| Compound | Space group | System | Theory | Remark | Result | observed |
|---|---|---|---|---|---|---|
| Nb3W4Mo intermetallic | #35 | - | PBEsol | - | DOS within ~0.2 eV of EF 0.629 states/eV per atom | - |
| MnP-type PdGe | Pnma | - | r2SCAN | - | DOS within ~0.2 eV of EF 0.231 states/eV per atom | - |
| W3Pt intermetallic | #10 | - | LDA | - | DOS within ~0.2 eV of EF 0.774 states/eV per atom | - |
| Ca2O (calcium oxide) | #166 | - | LDA | - | DOS within ~0.2 eV of EF 0.602 states/eV per atom; mean magnitude of the group velocity on the Fermi surface 2.341 10⁵ m/s | - |
| B2 IrAl | #221 | 6 GPa | PBE | doubtful | DOS within ~0.2 eV of EF 0.265 states/eV per atom; mean magnitude of the group velocity on the Fermi surface 4.584 10⁵ m/s | - |
| ordered Sn0.5Si0.5 | #51 | -2% biaxial strain parallel to (010) | PBEsol | - | DOS within ~0.2 eV of EF 0.161 states/eV per atom; ΔE vs. the undeformed cell 6.056 meV atom⁻¹; average in-plane normal stress (+ tensile, − compressive) -1.874 GPa | - |
| Zr5C2N3 | #166 | +1.2% biaxial strain parallel to (0001) | PBEsol | - | DOS within ~0.2 eV of EF 0.248 states/eV per atom; ΔE vs. the undeformed cell 5.538 meV atom⁻¹; average in-plane normal stress (+ tensile, − compressive) 6.035 GPa | - |
| MoSn2Se6 (molybdenum tin selenide) | #12 | with the lattice vectors of MoSn2S6 | rev-vdW-DF2 | - | DOS within ~0.2 eV of EF 0.499 states/eV per atom; degree of spin polarisation around EF 12.06 %; highest spin moment of any atom 0.356 μB | - |
| Cu3Au-type Pt3Sn | - | - | PBE | - | DOS within ~0.2 eV of EF 0.291 states/eV per atom; mean magnitude of the group velocity on the Fermi surface 3.128 10⁵ m/s | - |
| SnCdS2 (tin cadmium sulfide) | #99 | - | rev-vdW-DF2 | doubtful | DOS within ~0.2 eV of EF 0.134 states/eV per atom | - |
| Heusler TiNi2In | - | - | optB86b-vdW | - | DOS within ~0.2 eV of EF 0.887 states/eV per atom; mean magnitude of the group velocity on the Fermi surface 2.849 10⁵ m/s | - |
| ordered Ga0.5Al0.5As | #123 | - | LDA | - | DOS within ~0.2 eV of EF 0.490 states/eV per atom; mean magnitude of the group velocity on the Fermi surface 6.883 10⁵ m/s | - |
| ThSbTe | #129 | +0.5% biaxial strain parallel to (001) | r2SCAN+rVV10 | - | DOS within ~0.2 eV of EF 0.396 states/eV per atom | - |
| CSi3 | #160 | - | PBE | - | DOS within ~0.2 eV of EF 0.184 states/eV per atom; mean magnitude of the group velocity on the Fermi surface 6.543 10⁵ m/s | - |
| Na2CuNbO4 (sodium copper niobium oxide) | #187 | 1.5 GPa | PBE | - | DOS within ~0.2 eV of EF 0.213 states/eV per atom | - |
| Ga2NP | #156 | -3% biaxial strain parallel to (0001) | r2SCAN | - | DOS within ~0.2 eV of EF 0.083 states/eV per atom | - |
| Pt3Zn3AlSn intermetallic | #38 | 6 GPa | PBE | - | DOS within ~0.2 eV of EF 0.291 states/eV per atom | - |
| FeCoPdRu | Pmmm | on the lattice of FeCoPdNi | PBE | - | DOS within ~0.2 eV of EF 1.141 states/eV per atom; mean magnitude of the group velocity on the Fermi surface 3.186 10⁵ m/s; degree of spin polarisation around EF 14.99 %; highest spin moment of any atom 2.355 μB | - |
| TiN (titanium nitride) | - | - | PBEsol | - | DOS within ~0.2 eV of EF 0.403 states/eV per atom; mean magnitude of the group velocity on the Fermi surface 7.327 10⁵ m/s; modulus of rigidity (Hill average) 199.4 GPa; isotropic Young's modulus in the Voigt–Reuss–Hill (VRH) scheme 489.9 GPa; C11 640.1 GPa; C12 131.1 GPa | shear modulus = 173 GPa (Brillouin scattering), Young's modulus = 440 GPa, C11 = 625 GPa (cubic), C12 = 171 GPa (cubic) |
| SbSe | Fm-3m | - | AM05 | - | DOS within ~0.2 eV of EF 0.689 states/eV per atom; mean magnitude of the group velocity on the Fermi surface 11.48 10⁵ m/s | - |
| Lu6AuHg intermetallic | #200 | - | LDA | - | DOS within ~0.2 eV of EF 1.326 states/eV per atom | - |
| Hg2SnSe2Te | #156 | 1.5 GPa | PBEsol | doubtful | DOS within ~0.2 eV of EF 0.227 states/eV per atom | - |
| CaZn5 intermetallic | #191 | - | PBEsol | - | DOS within ~0.2 eV of EF 0.335 states/eV per atom; melting temperature 974.6 K | melting point = 968 K |
| Sn3Ge7 | R3m | +2.25% biaxial strain in the (0001) plane | PBE | - | DOS within ~0.2 eV of EF 0.128 states/eV per atom; ΔE vs. the undeformed cell 8.466 meV atom⁻¹; average in-plane normal stress (+ tensile, − compressive) 2.166 GPa | - |
| HfSi2 (hafnium silicide) | #139 | - | r2SCAN | - | DOS within ~0.2 eV of EF 0.577 states/eV per atom; mean magnitude of the group velocity on the Fermi surface 6.082 10⁵ m/s | - |
| PbZnTe2 (lead zinc telluride) | #166 | - | LDA | - | DOS within ~0.2 eV of EF 0.179 states/eV per atom; mean magnitude of the group velocity on the Fermi surface 6.226 10⁵ m/s; modulus of rigidity (Hill average) 25.62 GPa; isotropic Young's modulus in the Voigt–Reuss–Hill (VRH) scheme 67.73 GPa; C11 89.51 GPa; C12 45.93 GPa | - |
| TiTaRuPt | Pmmm | - | LDA | - | DOS within ~0.2 eV of EF 0.985 states/eV per atom; mean magnitude of the group velocity on the Fermi surface 4.358 10⁵ m/s | - |
| NbSnS2 (niobium tin sulfide) | #194 | - | PBEsol | doubtful | DOS within ~0.2 eV of EF 0.330 states/eV per atom | - |
| Hg2STe | P4/mmm | - | PBEsol+U | - | DOS within ~0.2 eV of EF 0.477 states/eV per atom; mean magnitude of the group velocity on the Fermi surface 6.797 10⁵ m/s | - |
| TaMoCo6 intermetallic | #187 | - | PBEsol | - | DOS within ~0.2 eV of EF 0.981 states/eV per atom | - |
| RuPdPtNi intermetallic | #47 | with the lattice vectors of RuCoPtNi | PBE | - | DOS within ~0.2 eV of EF 1.452 states/eV per atom; mean magnitude of the group velocity on the Fermi surface 3.092 10⁵ m/s; highest spin moment of any atom 0.001 μB | - |
| NaMoO2 (sodium molybdenum oxide) | #166 | +1.5% biaxial strain parallel to (11-20) | PBE | - | DOS within ~0.2 eV of EF 0.270 states/eV per atom; mean magnitude of the group velocity on the Fermi surface 6.185 10⁵ m/s | - |